DFT results

With RPBE, we obtain for the Cu3Au-type Cu₃Pt(111) surface (8.6 Å slab) a work function of 4.78 eV.

Calculations on the RuPtAuCu(110) surface (space group #25) (9.0 Å slab) with r2SCAN (remark: doubtful) yield a work function of 5.23 eV.

With LDA, we obtain for the Sc₂Al(11-20) surface (space group #194) (9.8 Å slab) a work function of 3.87 eV.

Calculations on a two-dimensional (2D) nanosheet of 2H-tantalum disulfide (2 monolayers) with PBE+D3(BJ) yield a work function of 5.92 eV. Measurements on TaS2 (P63/mmc) find a work function of 5.6 eV.

Calculations on B at a substitutional site in a sheet of carbon (on 1 of 32 sublattice sites) with PW91 yield a work function of 5.18 eV.

With PBEsol, we obtain for the Heusler LiAg₂Sn(110) surface (space group #225) (9.3 Å slab) a work function of 4.18 eV.

Calculations on the MnAu₂(110) surface (space group #139) (4.7 Å slab) with PBEsol yield a work function of 4.81 eV.

With LDA, we obtain for the δ-Ni₂Al₃(0001) surface (14.8 Å slab) a work function of 4.49 eV.

Calculations on a sheet of Zn2PBr (space group P3m1) (4 layers) with PBE+D3(BJ) (remark: doubtful) yield a work function of 4.04 eV.

With r2SCAN, we obtain for the LaIrNiAs₂(100) surface (space group #129) (6.5 Å slab) a work function of 3.98 eV.

With LDA, we obtain for the (11-20) surface of InBP2 (space group P3m1) (5.4 Å film) (remark: doubtful) a work function of 5.20 eV.

Calculations on the (100) surface of LaScTe (space group P4/nmm) (8.9 Å film) with PBE yield a work function of 3.08 eV.

With PBE, we obtain for the Sc₃In₂GaN₆(100) surface (space group #12) (4.8 Å slab) a work function of 3.96 eV.

With PBE, we obtain for the Mn₃Sn(0001) surface (space group #194) (6.4 Å slab) a work function of 4.19 eV.

Calculations on the (100) surface of Zr3Ti2N5 (space group C2/m) (10.6 Å film) with PBE yield a work function of 2.81 eV.

With PBEsol, we obtain for the HfZr₂N₃(110) surface (space group #139) (9.1 Å slab) a work function of 2.20 eV.

Calculations on the Ge₃C(10-10) surface (space group #186) (12.5 Å slab) with PBEsol yield a work function of 4.76 eV.

With PBE, we obtain for the (100) surface of ScInN2 (space group C2/m) (9.7 Å film) a work function of 3.71 eV.

With r2SCAN, we obtain for the (11-20) surface of AuCuSn2 (space group P312) (3.7 Å film) a work function of 4.51 eV.

With PBEsol, we obtain for substitutional Re on the Mo site in a sheet of molybdenum disulfide (x_Re = 25%) a work function of 4.05 eV.

Calculations on the RuAuGe₂(100) surface (space group #31) (3.7 Å slab) with LDA yield a work function of 4.87 eV.

With PBE, we obtain for the NbW(010) surface (space group #67) (6.9 Å slab) a work function of 4.67 eV.

Calculations on a (100) surface slab of LaNi₂Si₂ (about 8 Å thick, orientation given in the ordered crystal's axes, with yttrium in place of the outermost lanthanum) with PBEsol yield a work function of 4.32 eV.

Calculations on a (111)-oriented surface of damiaoite (PtIn₂) (14.9 Å slab) with WC yield a work function of 4.18 eV.

Calculations on the Pt₂Ni₃(001) surface (space group #12) (12.6 Å slab) with PBE yield a work function of 4.78 eV.

With PBEsol, we obtain for the hexagonal close-packed technetium(0001) surface (13.2 Å slab) a work function of 4.81 eV. In experiments on Tc (P63/mmc), the work function is 4.58 eV (polycrystal).

With r2SCAN, we obtain for the NiCu₃(11-20) surface (space group #166) (4.9 Å slab) a work function of 4.40 eV.

With PBE+rVV10L, we obtain for a two-dimensional (2D) nanosheet of NbSeTe (space group #164) (3 monolayers) (remark: doubtful) a work function of 5.35 eV.

With PBE, we obtain for the (100) surface of K5Ca2Bi3 (space group I4/mmm) (8.5 Å film) a work function of 2.52 eV.

Calculations on a two-dimensional (2D) nanosheet of MoReS₄ (space group #6) (2 monolayers) with PBE yield a work function of 4.26 eV.

Calculations on the (110) surface of CoRuAl2 (space group P4/mmm) (6.2 Å film) with PBEsol yield a work function of 4.89 eV.

With PBE, we obtain for the PtNiSi(100) surface (space group #119) (7.8 Å slab) a work function of 4.98 eV.